Calculated properties

InCrO2 in C2/m, -1.5% biaxial strain in the (010) plane by DFT-PBEsol -> mean atomic volume 12.2 Å³/atom
monoclinic Si in C2/m by r²SCAN0 -> mean atomic volume 20.7 Å³/atom [expt.: Si (Fd-3m): volume = 20.02 Å³/atom (300 K, diffraction)]